First-principles data

CoSbS in P2_13, uniaxial strain ∥ [001]: -1.5% by DFT (PBE) => atomic volume 16.5 Å3/atom [expt.: unstrained CoSbS (Pmn21): volume = 17.15 Å³/atom (diffraction)]
CuGaSe2 in Pmn21, +1% biaxial strain in the (100) plane by DFT-LDA => atomic volume 21.4 Å3/atom [expt.: unstrained CuGaSe2 (I-42d): volume = 21.76 Å³/atom (293 K, diffraction)]
Nb2WMoSe8 in Pmm2, +1% biaxial strain in the (010) plane by rev-vdW-DF2 => atomic volume 21.5 Å3/atom
MnAl2O4F in P3_2 by PBE+U => atomic volume 13.7 Å3/atom
KTaO3 in Pm-3m, biaxial ε_∥ = -1%, (001) plane by DFT (PBEsol) => atomic volume 12.5 Å3/atom [expt.: unstrained KTaO3 (Pm-3m): volume = 12.69 Å³/atom (298 K, diffraction)]
Au3Cu in Pm-3m by EAM (force field) => atomic volume 15.7 Å3/atom [expt.: volume = 17.07 Å³/atom (diffraction)]
Be in P6_3/mmc, under 16 GPa pressure by r2SCAN+rVV10 => atomic volume 7.1 Å3/atom [expt.: Be (P63/mmc) at ambient pressure: volume = 8.11 Å³/atom (diffraction)]
Fe in Fm-3m by DFT (PBE) (remark: doubtful) => atomic volume 10.3 Å3/atom [expt.: volume = 11.58 Å³/atom (diffraction)]
RuPtNi2Al8 in C2 by DFT (PBE) => atomic volume 15.3 Å3/atom
NaMgHBr2 in Pmmm, at 2 GPa by DFT (PBE) => atomic volume 20.8 Å3/atom
TiW4 in C2/m by DFT (PBEsol) => atomic volume 15.6 Å3/atom
TaNbO5 in P2/m, biaxial ε_∥ = -1%, (100) plane by CHGNet 0.3.0 (machine-learned potential) => atomic volume 18.0 Å3/atom
Sc3GaO6 in R3 by PET-OMAD-S (machine-learned potential) => atomic volume 11.1 Å3/atom
Ba2TiVS6 in P-3m1 by SevenNet-0 (machine-learned potential) => atomic volume 23.2 Å3/atom
ordered HgTe0.5S0.5 in Fmmm by DFT-LDA => atomic volume 24.5 Å3/atom
Sr2TiNbO6 in I4/m, uniaxial strain ∥ [100]: -2% by MACE-MPA-0 (machine-learned potential) => atomic volume 12.8 Å3/atom